DFT results

Within WC, Ba2ScSbO6 (Fm-3m) is found to have a mean atomic volume of 13.9 A^3/atom.

Within r²SCAN, CsRb2As (Fm-3m) is found to have a computed E_g of 1.18 eV.

HfZr2TiN2 (Amm2) was studied in optB88-vdW, where its DOS within ~0.4 eV of E_F equals 0.541 states/eV per atom.

chalcopyrite ZnSnN2 was studied in PET-MAD-S 1.6 (machine-learned potential) (remark: without LO-TO splitting), where its highest optical phonon frequency at Γ equals 655 cm⁻¹.

Within GGA-PBEsol, BeZnTe2 (I-42d) is found to have a m_e* of 0.34 m₀.

MgGeP2 (I-42d) (+1.5% shear strain between [100] and [001]) was studied in MS1, where its energy relative to the unstrained structure equals 0.840 meV per atom and its shear stress τ equals 0.838 GPa.

Sr2NBr (R3m) was studied in PET-OMat-S (machine-learned potential), where its VRH shear modulus G equals 23.97 GPa, its aggregate Young's modulus Y (VRH) equals 60.45 GPa, its c11 equals 81.77 GPa, its c12 equals 27.33 GPa, its c13 equals 17.99 GPa and its c33 equals 89.42 GPa.

ZrCo3B (Pm-3m) (on the lattice of ZrRh3B) was studied in GGA-PBEsol, where its total magnetic moment per atom equals 0.00 μB/atom.

Within revPBE0, InGa3Te10 (Cm) is found to have a computed E_g of 1.83 eV.

BaSr2CaTe4 (P2/m) (+1% biaxial strain in the (100) plane) was studied in GGA-PBEsol, where its computed E_g equals 1.44 eV.

Within r2SCAN+SOC, L10 CoPt is found to have a total magnetic moment per atom of 1.20 μB/atom. When CoPt (P4/mmm) is measured, the net moment is 1.2 μB/atom.

Within MACE-MPA-0 (machine-learned potential), CaV2O6 (C2/m) (remark: doubtful: it relaxed to a cell whose proportions differ from the given one's by over 8%) is found to have a mean atomic volume of 16.2 A^3/atom.

Within OFR2, inverse perovskite Sc3AlN is found to have a DOS within ~0.2 eV of E_F of 0.471 states/eV per atom.

Within LDA, BeCd2STe2 (I-4m2) is found to have a c13 of 49.24 GPa, a c33 of 83.55 GPa, a c44 of 30.34 GPa, an isotropic Poisson ratio (VRH) of 0.327, an aggregate compressional wave velocity V_P of 3.981 km s⁻¹ and a transverse elastic wave velocity in the polycrystal of 2.016 km s⁻¹.

super-Cmcm InSb (-1.2% uniaxial strain along [100]) was studied in PET-OMat-S (machine-learned potential) (remark: without LO-TO splitting), where its highest optical phonon frequency at Γ equals 139 cm⁻¹. Experimentally, unstrained InSb (zincblende, F-43m) has a highest zone-centre phonon of 179.6 cm⁻¹ (300 K, polarized micro-Raman).

Within HSE, PtNiSi (P3m1) (+3.6% uniaxial strain along [1-100], other dimensions held) is found to have a computed E_g of 0.00 eV. In experiments on unstrained PtNiSi (P-62m), the band gap is 0 eV (metallic, no gap).

Within GGA-PBEsol, TaNbSi2C4 (P3m1) is found to have a wavenumber of the lowest-lying optical phonon at the Brillouin zone centre (negative if imaginary) of 63.66 cm⁻¹.

Al6AsP3Sb2 (P1) was studied in r²SCAN, where its computed E_g equals 1.10 eV.

Within r2SCAN+D3(BJ)-ATM, Ba3Zr2SnO9 (P-3m1) (remark: doubtful: it includes the strain energy of another functional's geometry) is found to have a ΔH_f of -3.29 eV per atom.

PtPd5 (P-6m2) was studied in r²SCAN (remark: doubtful), where its EPC constant λ equals 0.822.

CdPbSSe (P3m1) was studied in r²SCAN, where its m_e* equals 0.78 m₀.

CsKPdO2 (C2/m) was studied in GGA-PBEsol, where its static dielectric constant κ equals 11.8.

Within GGA-PBEsol, Cd5SSe3Te (R3m) (remark: without LO-TO splitting) is found to have a highest optical phonon frequency at Γ of 273 cm⁻¹.

NbAuLi (Cmme) (on the lattice of NbAuAg) was studied in GGA-PBEsol, where its DOS within ~0.2 eV of E_F equals 0.454 states/eV per atom.